Calculations on Al3N4Nb (space group P63/mmc, No. 194) with r2SCAN yield an enthalpy of formation of -1.43 eV atom⁻¹.
As measured, AsLaOZn (phase not stated) has a band gap of 1.5 eV (approximate). As measured, AsLaOZn (tetragonal ZrCuSiAs-type, P4/nmm) has a band gap of 1.5 eV (quoted from earlier work). With HSE06, we obtain for AsLaOZn (space group R-3m, No. 166) a computed minimum direct band gap of 1.71 eV and a computed band gap including spin-orbit coupling of 1.60 eV.
With r²SCAN+rVV10, we obtain for K2Nd18Te21 (space group C2/m, No. 12) a cell volume per atom of 33.8 Å³/atom.
With r2SCAN, we obtain for Gd3O6Y(21-34) (space group R-3, No. 148) an E_vac − E_VBM of 4.53 eV.
Calculations on BN2O4Rb2Y3 (space group R-3m, No. 166) with r²SCAN0 yield a computed minimum direct band gap of 5.34 eV, a density of 4.70 g/cm³ and a ΔE vs. competing phases of 36 meV atom⁻¹.
Calculations on Be4N4Th (space group P4/nbm, No. 125) with r2SCAN yield a computed band gap E_g of 3.17 eV.
With r2SCAN, we obtain for CoMn2Sn (space group Imm2, No. 44) an enthalpy of formation of -0.03 eV atom⁻¹.
With r2SCAN, we obtain for Ni2SiTa3 (space group Fd-3m, No. 227) a B_0 of 220 GPa.
As measured, MgTb (Pm-3m) has a volume of 26.96 Å³/atom (diffraction). Calculations on B2 MgTb with r2SCAN yield a cell volume per atom of 27.5 Å³/atom.
Calculations on the (031) surface of Rh3GaAs2 (space group Pnma) with r2SCAN (remark: on (031), next to Rh) yield a r2SCAN activation energy for CH4 dissociation from the gas phase of 1.17 eV, a r2SCAN E_act for CH4_ads dissociation of 1.25 eV and a transition-state (TS) energy for CH4 splitting at the r2SCAN level of 1.17 eV.
With r²SCAN+U, we obtain for Al3MoO6 (space group P21/m, No. 11) a net magnetic moment μ of 0.00 μ_B/atom.
With r2SCAN, we obtain for AsSiTi (space group P4/nmm, No. 129) a shear elastic modulus of 101 GPa and a Young's modulus E of 243 GPa.
With the study of adsorption in BEEF-vdW (on RPBE's structures), we obtain for C2N2TiZr3(01-18) (space group R-3m, No. 166) (slab: large) a Bayesian error estimate σ for the adsorption energy of hydrogen (BEEF-vdW) of 0.09 eV, a Bayesian error estimate σ for the adsorption energy of nitrogen (BEEF-vdW) of 0.16 eV and a spread of the difference between the H* and N* binding energies across the BEEF-vdW ensemble of 0.11 eV.
With r2SCAN, we obtain for Ba24O32PaTcZr2 (space group P4/mmm, No. 123) an enthalpy of formation of -2.89 eV atom⁻¹.
With r2SCAN, we obtain for AgAl3P2S2 (space group Pmc21, No. 26) a B_0 of 78 GPa.
Calculations on I3InSn (space group Pnma, No. 62) with HSE06 yield a computed minimum direct band gap of 2.55 eV and a computed band gap including spin-orbit coupling of 2.24 eV.